Simulation summary

compound	symmetry	system	theory	remark	result	experimental value
SnZnO2	P4/nmm, no. 129	-	PBE+D3(BJ)	-	a-axis lattice constant 3.885 Å; cell parameter along the c axis 7.865 Å; density ρ 6.046 g cm⁻³; mean nearest-neighbour distance 2.079 Å	-
titanium dioxide	P3121, no. 152	-	PBE	-	a-axis lattice constant 5.751 Å; cell parameter along the c axis 6.319 Å; density ρ 2.198 g cm⁻³; mean nearest-neighbour distance 1.821 Å; shortest O–X distance (X in the first shell) 1.821 Å; distance from oxygen to the furthest atom in its first coordination sphere 1.821 Å	TiO2 (rutile, P42/mnm): density 4.25 g/cm³ (synthetic)
LuAu2B2C	I4/mmm, no. 139	constrained to the LuNi2B2C lattice	PBEsol	-	mean nearest-neighbour distance 1.794 Å; avg. NN distance at the Au site (4 neighbors) 2.127 Å	-
CrSb	P63/mmc	on the lattice of TiSb	PBE	-	mean nearest-neighbour distance 2.812 Å; avg. NN distance at the Cr site (8 neighbors) 2.890 Å	-
InAlNSb	P3m1, no. 156	-	MS2	doubtful: it includes the strain energy of another functional's geometry	formation enthalpy -0.01 eV/atom	-
epsilon-dititanium nitride	-	biaxially strained by +0.5% in the (001) plane	PET-OMat-S (machine-learned potential)	-	strain energy 0.868 meV per atom; average of the two in-plane principal stresses (tension taken as positive) 2.244 GPa	-
MnNiO2	C2/m, no. 12	-	PBEsol	-	avg. NN distance at the Mn site (6 neighbors) 2.118 Å	-
CsCd4As3	P4/mmm, no. 123	-	PET-MAD-S 1.6 (machine-learned potential)	-	volume per atom 28.0 Å³ per atom	volume 27.29 Å³/atom (200 K, diffraction)
LiSiVO5	P21/m, no. 11	-	PBE+U	-	calculated band gap on the k-point mesh, which may exceed the true gap (0 if below 0.1 eV) 2.10 eV	-
RuCoCuAl3	Amm2	+2.4% uniaxial strain along [100]	AM05	-	net spin moment 0.07 μB/atom	-
La3AlO6	Pm, no. 6	-	r2SCAN	-	density ρ 6.105 g cm⁻³; mean nearest-neighbour distance 2.110 Å; a-axis lattice constant 6.227 Å; lattice parameter b 3.860 Å; cell parameter along the c axis 6.227 Å; interaxial angle β in the conventional cell 101.2 degrees	-
ZrSnS3Se	P3m1	+1.5% uniaxial strain along [1-100]	GLLB-SC	doubtful	effective mass of electrons 0.49 m0	-
TiNbCN	R3m, no. 160	-	PBE+D2	doubtful: it includes the strain energy of another functional's geometry	formation enthalpy -1.20 eV/atom	-
CaMg2Bi2	P-3m1, no. 164	biaxially strained by +1% in the (0001) plane	PBEsol	-	a-axis lattice constant 4.781 Å; cell parameter along the c axis 7.546 Å; density ρ 5.633 g cm⁻³; mean nearest-neighbour distance 3.006 Å; shortest Mg–X distance (X in the first shell) 2.936 Å; distance from magnesium to the furthest atom in its first coordination sphere 2.969 Å	unstrained CaMg2Bi2 (Al2CaSi2 type, P-3m1): density 5.8 g/cm³ (direct density measurement); unstrained CaMg2Bi2 (P-3m1): a = 4.73, c = 7.68 Å (diffraction)
ZrTaCSi	R3m, no. 160	-	PET-OMat-S (machine-learned potential)	-	lowest ω_opt(Γ) (< 0 if imaginary) 132.8 cm⁻¹	-
SnSi7	Cm, no. 8	-	LDA	-	volume per atom 21.0 Å³ per atom	-